Relaxed structures from a DFT study of Sr on In's site in ZnInGaO4 (R3m); ordered model

They can include metastable forms, forms that only their symmetry keeps from distorting, and reference structures, such as a clean host or a free molecule. Many lattices were held, and may come from another functional.

A supercell with the defect (9 Ga, 8 In, 36 O, 1 Sr and 9 Zn atoms, charge -1), relaxed in r2SCAN:
63
Lattice="-4.9757 -8.6182 0 -9.9514 0 0 3.3171 -3.8303 -8.603" pbc="T T T"
Zn -8.293 -12.444 -8.596
Zn -9.948 -9.577 -8.596
Zn -3.312 -9.604 -8.59
Zn -4.999 -6.683 -8.589
O -8.288 -10.53 -8.056
O -4.996 -10.541 -8.06
O -6.652 -7.673 -8.059
O -3.305 -7.653 -8.092
O -1.641 -10.567 -8.012
O 0.003 -7.661 -8.043
O -4.997 -4.755 -8.012
O -1.658 -4.784 -8.043
O 1.679 -4.776 -8.029
O -3.339 -9.569 -6.164
O -4.98 -6.728 -6.164
Ga -11.607 -10.514 -6.057
Ga -8.284 -10.53 -6.088
Ga -4.987 -10.534 -6.093
O -9.929 -9.571 -6.134
O -6.635 -9.577 -6.114
Ga -9.947 -7.664 -6.069
Ga -6.639 -7.672 -6.092
Ga -3.319 -7.663 -6.092
O -8.291 -6.722 -6.136
O -1.661 -6.706 -6.096
Ga -8.315 -4.802 -6.056
Ga -4.957 -4.796 -6.058
Ga -1.658 -4.784 -6.07
O -3.3 -3.816 -6.134
O -0.014 -3.821 -6.137
O -6.641 -3.836 -5.932
O -11.613 -10.303 -4.17
O -6.633 -7.668 -4.153
O -8.493 -4.904 -4.16
O -4.777 -4.906 -4.17
O -0.005 -1.912 -4.153
O -9.95 -7.663 -4.123
O -3.322 -7.664 -4.137
O -1.659 -4.787 -4.124
O -3.306 -1.91 -4.15
In -6.633 -9.576 -3.068
In -11.614 -6.706 -3.054
Sr -6.636 -3.832 -3.056
In -13.279 -9.56 -3.037
In -9.938 -9.558 -3.035
In -8.298 -6.722 -3.028
In -4.966 -6.721 -3.038
In -9.97 -3.827 -3.028
In -3.294 -3.829 -3.036
O -11.611 -8.599 -1.957
O -8.277 -8.626 -1.983
O -4.983 -8.623 -1.993
O -9.971 -5.758 -1.972
O -3.3 -5.757 -1.958
O -1.657 -2.856 -1.983
O -6.626 -5.965 -1.917
O -8.478 -2.758 -1.917
O -4.787 -2.765 -1.938
Zn -8.289 -8.622 -0.011
Zn -4.978 -8.618 -0.036
Zn -9.957 -5.748 -0.018
Zn -4.951 -2.858 -0.013
Zn -1.661 -2.867 -0.011

A supercell with the defect (25 Ga, 24 In, 100 O, 1 Sr and 25 Zn atoms, charge -1), relaxed in r2SCAN:
175
Lattice="-8.2929 -4.7879 8.603 0 9.5758 8.603 -8.2929 4.7879 -8.603" pbc="T T T"
Ga -9.977 3.816 -6.05
Ga -6.609 3.816 -6.05
Ga -8.293 6.732 -6.05
O -8.293 4.788 -5.939
O -10.161 3.709 -4.16
O -6.425 3.709 -4.16
O -8.293 6.945 -4.16
In -13.272 1.913 -3.031
In -9.967 1.882 -3.035
In -6.619 1.882 -3.035
In -3.314 1.913 -3.031
In -11.646 4.791 -3.035
Sr -8.293 4.788 -3.048
In -4.94 4.791 -3.035
In -9.972 7.69 -3.035
In -6.614 7.69 -3.035
In -8.293 10.537 -3.031
O -11.633 2.859 -1.962
O -4.953 2.859 -1.962
O -8.293 8.645 -1.962
O -8.293 2.633 -1.928
O -10.159 5.865 -1.928
O -6.427 5.865 -1.928
Zn -13.266 -0.003 0.012
Zn -3.32 -0.003 0.012
Zn 0 0 -0.001
Zn -8.293 2.841 -0.004
Zn -14.928 2.876 0.012
Zn -11.609 2.874 -0.005
Zn -4.977 2.874 -0.005
Zn -1.658 2.876 0.012
Zn -9.979 5.761 -0.004
Zn -6.607 5.761 -0.004
Zn -8.293 8.617 -0.004
Zn -9.955 11.49 0.012
Zn -6.631 11.49 0.012
O -13.265 1.917 0.545
O -3.321 1.917 0.545
O -8.293 4.788 0.513
O -8.293 10.529 0.545
O -9.965 1.898 0.566
O -6.622 1.898 0.566
O -11.632 4.785 0.566
O -4.955 4.785 0.566
O -9.96 7.68 0.566
O -6.626 7.68 0.566
Ga -11.603 -0.959 2.533
Ga -8.293 -0.962 2.526
Ga -4.983 -0.959 2.533
O -13.24 0.015 2.469
O -9.943 -0.005 2.514
O -6.643 -0.005 2.514
O -3.346 0.015 2.469
Ga -13.254 1.923 2.518
Ga -9.95 1.912 2.525
Ga -6.636 1.912 2.525
Ga -3.332 1.923 2.518
O -14.9 2.89 2.469
O -11.597 2.88 2.508
O -8.293 2.877 2.487
O -4.989 2.88 2.508
O -1.686 2.89 2.469
Ga -14.924 4.795 2.533
Ga -11.612 4.791 2.525
Ga -8.293 4.788 2.5
Ga -4.974 4.791 2.525
Ga -1.662 4.795 2.533
O -9.948 5.743 2.487
O -6.638 5.743 2.487
O -13.268 5.755 2.514
O -3.317 5.755 2.514
Ga -13.272 7.663 2.526
Ga -9.955 7.661 2.525
Ga -6.631 7.661 2.525
Ga -3.313 7.663 2.526
O -11.618 8.613 2.514
O -8.293 8.603 2.508
O -4.968 8.613 2.514
Ga -11.615 10.527 2.533
Ga -8.293 10.517 2.518
Ga -4.971 10.527 2.533
O -9.953 11.459 2.469
O -6.633 11.459 2.469
O -11.577 -0.963 4.486
O -8.293 -0.966 4.485
O -5.009 -0.963 4.486
O -13.249 1.926 4.46
O -9.94 1.918 4.473
O -6.646 1.918 4.473
O -3.337 1.926 4.46
O -14.915 4.819 4.486
O -11.602 4.796 4.473
O -8.293 4.788 4.463
O -4.984 4.796 4.473
O -1.671 4.819 4.486
O -9.955 7.649 4.473
O -6.631 7.649 4.473
O -13.276 7.665 4.485
O -3.31 7.665 4.485
O -11.631 10.507 4.486
O -8.293 10.51 4.46
O -4.955 10.507 4.486
In -11.606 2.875 5.544
In -8.293 2.877 5.547
In -4.98 2.875 5.544
In -9.948 5.743 5.547
In -6.638 5.743 5.547
In -8.293 8.613 5.544
In -8.293 -2.874 5.57
In -9.938 -0.002 5.558
In -6.648 -0.002 5.558
In -13.264 5.758 5.558
In -3.322 5.758 5.558
In -14.929 8.619 5.57
In -11.619 8.608 5.558
In -4.967 8.608 5.558
In -1.657 8.619 5.57
O -9.941 -1.918 6.636
O -6.645 -1.918 6.636
O -11.564 0.969 6.615
O -8.293 0.967 6.618
O -5.022 0.969 6.615
O -9.946 3.834 6.613
O -6.641 3.834 6.613
O -13.236 3.865 6.615
O -3.35 3.865 6.615
O -14.924 6.714 6.637
O -11.602 6.698 6.618
O -8.293 6.696 6.613
O -4.984 6.698 6.618
O -1.662 6.714 6.637
O -9.965 9.53 6.615
O -6.621 9.53 6.615
O -13.276 9.568 6.636
O -3.31 9.567 6.636
Zn -11.606 0.961 8.584
Zn -8.293 0.966 8.59
Zn -4.98 0.961 8.584
Zn -13.264 3.832 8.584
Zn -9.95 3.831 8.586
Zn -6.636 3.831 8.586
Zn -3.322 3.832 8.584
Zn -11.603 6.699 8.59
Zn -8.293 6.701 8.586
Zn -4.983 6.699 8.59
Zn -9.95 9.571 8.584
Zn -6.636 9.571 8.584
O -8.293 -2.89 9.189
O -9.946 0.015 9.157
O -6.64 0.015 9.157
O -11.604 2.876 9.156
O -8.293 2.879 9.162
O -4.982 2.876 9.156
O -13.252 5.743 9.157
O -9.946 5.742 9.162
O -6.64 5.742 9.162
O -3.334 5.743 9.157
O -14.943 8.627 9.189
O -11.6 8.605 9.157
O -8.293 8.611 9.156
O -4.986 8.605 9.157
O -1.643 8.627 9.189
O -8.293 0.962 11.121
Ga -8.293 2.873 11.138
O -9.949 3.832 11.121
O -6.637 3.832 11.121
Ga -9.951 5.745 11.138
Ga -6.635 5.745 11.138
O -11.606 6.701 11.121
O -8.293 6.7 11.121
O -4.98 6.701 11.121
O -8.293 2.877 13.095
O -9.948 5.743 13.095
O -6.638 5.743 13.095
O -8.293 4.788 15.236

A supercell with the defect (9 Ga, 8 In, 36 O, 1 Sr and 9 Zn atoms, charge -1), relaxed in HSE06:
63
Lattice="-4.9688 -8.6062 0 -9.9376 0 0 3.3125 -3.825 -8.6122" pbc="T T T"
Zn -8.282 -12.426 -8.605
Zn -9.934 -9.563 -8.605
Zn -3.309 -9.59 -8.602
Zn -4.992 -6.675 -8.602
O -8.278 -10.516 -8.052
O -4.988 -10.526 -8.054
O -6.642 -7.661 -8.053
O -3.301 -7.642 -8.089
O -1.641 -10.549 -8.006
O 0.003 -7.65 -8.038
O -4.989 -4.751 -8.006
O -1.655 -4.777 -8.038
O 1.673 -4.77 -8.024
O -3.337 -9.553 -6.154
O -4.972 -6.72 -6.154
Ga -11.592 -10.497 -6.055
Ga -8.273 -10.515 -6.085
Ga -4.981 -10.518 -6.088
O -9.915 -9.556 -6.126
O -6.627 -9.564 -6.111
Ga -9.933 -7.653 -6.066
Ga -6.63 -7.661 -6.088
Ga -3.316 -7.652 -6.088
O -8.279 -6.713 -6.128
O -1.66 -6.697 -6.091
Ga -8.304 -4.795 -6.053
Ga -4.949 -4.791 -6.055
Ga -1.656 -4.777 -6.066
O -3.295 -3.81 -6.127
O -0.015 -3.814 -6.128
O -6.632 -3.83 -5.937
O -11.597 -10.289 -4.169
O -8.48 -4.896 -4.159
O -4.772 -4.899 -4.169
O -9.939 -7.652 -4.119
O -6.624 -7.66 -4.15
O -3.317 -7.653 -4.13
O -1.658 -4.782 -4.119
O -3.301 -1.907 -4.146
O -0.008 -1.907 -4.15
In -6.625 -9.563 -3.069
In -11.598 -6.697 -3.053
Sr -6.627 -3.826 -3.061
In -13.261 -9.546 -3.042
In -9.925 -9.545 -3.04
In -8.287 -6.712 -3.034
In -4.96 -6.712 -3.042
In -9.956 -3.821 -3.034
In -3.291 -3.824 -3.04
O -11.595 -8.588 -1.965
O -8.267 -8.613 -1.992
O -4.976 -8.61 -1.998
O -9.957 -5.749 -1.979
O -3.297 -5.748 -1.965
O -1.655 -2.853 -1.992
O -6.618 -5.956 -1.927
O -8.467 -2.754 -1.927
O -4.78 -2.761 -1.946
Zn -8.279 -8.609 -0.012
Zn -4.971 -8.606 -0.032
Zn -9.943 -5.739 -0.018
Zn -4.944 -2.853 -0.013
Zn -1.659 -2.863 -0.012

A supercell with the defect (9 Ga, 8 In, 36 O, 1 Sr and 9 Zn atoms, charge -1), relaxed in PBEsol:
63
Lattice="-4.9748 -8.6167 0 -9.9497 0 0 3.3166 -3.8296 -8.5971" pbc="T T T"
Zn -9.947 -9.575 -8.585
Zn -3.313 -9.599 -8.582
Zn -4.996 -6.684 -8.582
Zn -3.317 -3.824 -8.584
O -4.995 -10.537 -8.051
O -6.649 -7.672 -8.051
O -3.304 -7.651 -8.08
O -1.643 -10.564 -8.004
O -8.287 -10.527 -8.049
O 0.001 -7.659 -8.034
O -4.997 -4.756 -8.004
O -1.658 -4.785 -8.035
O 1.678 -4.774 -8.019
O -3.34 -9.567 -6.155
O -4.98 -6.728 -6.155
Ga -8.283 -10.528 -6.078
Ga -4.986 -10.531 -6.082
O -9.927 -9.569 -6.128
O -6.635 -9.576 -6.102
Ga -9.945 -7.663 -6.059
Ga -6.638 -7.67 -6.082
Ga -3.319 -7.662 -6.08
O -8.289 -6.721 -6.13
O -1.661 -6.705 -6.083
Ga -1.658 -4.783 -6.059
O -3.299 -3.815 -6.129
O -0.015 -3.819 -6.131
Ga -11.605 -10.511 -6.049
Ga -8.313 -4.8 -6.047
Ga -4.956 -4.796 -6.049
O -6.64 -3.834 -5.916
O -11.611 -10.301 -4.162
O -8.492 -4.903 -4.153
O -4.777 -4.904 -4.162
O -9.949 -7.662 -4.112
O -6.633 -7.665 -4.141
O -3.323 -7.663 -4.125
O -1.66 -4.786 -4.112
O -3.309 -1.911 -4.138
O -0.005 -1.912 -4.141
In -6.633 -9.574 -3.059
Sr -6.635 -3.831 -3.064
In -13.277 -9.559 -3.028
In -9.938 -9.557 -3.025
In -11.613 -6.705 -3.046
In -8.297 -6.72 -3.019
In -4.967 -6.718 -3.028
In -9.968 -3.826 -3.019
In -3.295 -3.828 -3.025
O -11.61 -8.599 -1.95
O -8.276 -8.624 -1.973
O -4.983 -8.622 -1.984
O -9.969 -5.756 -1.967
O -3.302 -5.755 -1.951
O -1.657 -2.855 -1.973
O -6.627 -5.951 -1.913
O -8.467 -2.764 -1.914
O -4.797 -2.77 -1.934
Zn -4.977 -8.616 -0.029
Zn -9.955 -5.746 -0.015
Zn -4.952 -2.858 -0.01
Zn -1.661 -2.866 -0.003
Zn -3.314 -0.003 -0.003
